Simulation summary

Formula	Theory	Average volume per atom [Å3/atom]	experiment
3C-silicon carbide	PET-OMat-S (machine-learned potential)	10.5	volume 10.35 Å³/atom (diffraction)